PET-OMat-S (machine-learned potential) gives tetragonal Cd1 Fe1 O4 Sr2 (space group I4/mmm, no. 139) (ε_biax = -2.4% in the (100) plane) an atomic volume of 14.4 A^3/atom.
PET-MAD-S 1.6 (machine-learned potential) predicts that orthorhombic Na2 Rb1 S3 (space group Amm2, no. 38) has an atomic volume of 26.8 A^3/atom.
GGA-PBEsol gives orthorhombic Hf1 O6 Si2 (space group C222, no. 21) (at p = 3 GPa) an atomic volume of 16.5 A^3/atom.
In experiments on BaZrO3 (Pm-3m), the volume is 14.73 Å³/atom (diffraction). MACE-MPA-0+D3(BJ) (machine-learned potential) predicts that cubic perovskite BaZrO3 has an atomic volume of 15.2 A^3/atom.
Measurements on Ag1 O3 Ta1 (R3c) find a volume of 12.10 Å³/atom (diffraction). GGA-PBE gives orthorhombic Ag1 O3 Ta1 (space group Cmcm, no. 63) an atomic volume of 17.8 A^3/atom.
r²SCAN predicts that trigonal As1 Sb6 Si1 Zr10 (space group P-31m, no. 162) has an atomic volume of 21.1 A^3/atom.
GGA-PBEsol gives Pd4SiGe3 (space group P21/m) (at 12 GPa) an atomic volume of 14.5 A^3/atom.
As measured, unstrained YBa2Cu3O7 (Pmmm) has a volume of 13.28 Å³/atom (diffraction). r²SCAN gives YBa2Cu3O7 (space group Pmmm) (+1% biaxial strain in the (001) plane) an atomic volume of 13.4 A^3/atom.
Experimentally, AgAlS2 (I-42d) has a volume of 20.80 Å³/atom (diffraction). GGA-PBE gives chalcopyrite AgAlS2 (space group I-42d) an atomic volume of 21.6 A^3/atom.
PET-OMat-S (machine-learned potential) gives orthorhombic Fe1 Mn1 Pt2 (space group Pmmm, no. 47) (remark: not the ground state) an atomic volume of 14.4 A^3/atom.
PET-OMAD-S (machine-learned potential) gives LiCaAgAl (space group F-43m) (at 7.5 GPa) an atomic volume of 17.0 A^3/atom.
GGA-PBE predicts that trigonal Al3 Ga2 N8 Sc3 (space group P3m1, no. 156) has an atomic volume of 12.4 A^3/atom.
PBE+U gives monoclinic Al2 Cd1 Cr2 O7 (space group C2/c, no. 15) an atomic volume of 13.3 A^3/atom.
r2SCAN+rVV10 predicts that Sn2Ga2Te5 (space group P-3m1) has an atomic volume of 29.1 A^3/atom.
In experiments on GaSe (P63/mmc), the volume is 24.13 Å³/atom (diffraction). PBE+D3(BJ) gives β-GaSe (space group P6_3/mmc, no. 194) (input structure in space group P63/mmc) an atomic volume of 24.6 A^3/atom.
GFN1-xTB (tight binding) predicts that monoclinic S5 Se3 W4 (space group Pm, no. 6) (ordered Pm structure with 55% unlike-atom pairs) has an atomic volume of 17.7 A^3/atom.
GGA-PBEsol gives hexagonal As3 Cd4 Cu1 (space group P-6m2, no. 187) (at p = 1 GPa) an atomic volume of 20.8 A^3/atom.
As measured, Si3N4 (P63/m) has a volume of 10.39 Å³/atom (150 K, diffraction). LAK predicts that γ-Si3N4 (space group Fd-3m, no. 227) has an atomic volume of 8.3 A^3/atom.
In the lab, unstrained CuInSe2 (I-42d) shows a volume of 24.26 Å³/atom (diffraction). GGA-PBE predicts that chalcopyrite CuInSe2 (ε_biax = +2% in the (001) plane) has an atomic volume of 25.8 A^3/atom.
PBE+U gives monoclinic K2 Mn2 Nb4 O13 (space group C2/m, no. 12) an atomic volume of 15.1 A^3/atom.
r²SCAN predicts that PbSn3S4 (space group R-3m) (at 6 GPa) has an atomic volume of 22.8 A^3/atom.
r2SCAN+rVV10 gives tetragonal Hf1 Si2 Ta1 (space group P4/mmm, no. 123) an atomic volume of 17.8 A^3/atom.
GFN1-xTB (tight binding) gives Ga5As4Sb (space group Imm2) (+1.5% biaxial strain in the (010) plane) an atomic volume of 25.5 A^3/atom.
Measurements on Ta (Im-3m) at ambient pressure find a volume of 18.01 Å³/atom (diffraction). revPBE predicts that cubic Ta (space group Im-3m, no. 229) (at p = 4.5 GPa) has an atomic volume of 18.1 A^3/atom.
In the lab, Al2 Hg1 S4 (I-4) at ambient pressure shows a volume of 22.07 Å³/atom (diffraction). GGA-PBEsol gives tetragonal Al2 Hg1 S4 (space group I-4, no. 82) (at p = 2 GPa) an atomic volume of 21.2 A^3/atom.
rigid-ion Morse (force field) gives Sn3SiO8 (space group Immm) (+1.5% biaxial strain in the (001) plane) an atomic volume of 11.3 A^3/atom.
rigid-ion Morse (force field) predicts that orthorhombic O6 Si2 Sn1 (space group C222, no. 21) has an atomic volume of 16.8 A^3/atom.
PET-OMAD-S (machine-learned potential) gives tetragonal In2CH2 (space group I-4m2, no. 119) an atomic volume of 18.1 A^3/atom.
PET-MAD-S 1.6 (machine-learned potential) gives Nb2CuAl (space group Pmmm) (+2% biaxial strain in the (001) plane) an atomic volume of 16.0 A^3/atom.
DFT-LDA predicts that Nb2O4Se (space group C2/m) (at 6 GPa) has an atomic volume of 19.7 A^3/atom.
GGA-PBEsol predicts that orthorhombic Co1 Fe1 Ni1 Pt1 (space group Pmmm, no. 47) (+1.6% uniaxial strain parallel to [001]) has an atomic volume of 12.0 A^3/atom.
PET-OMAD-S (machine-learned potential) gives orthorhombic Ga2 La1 Ni1 (space group Cmmm, no. 65) (at p = 12 GPa) an atomic volume of 17.1 A^3/atom.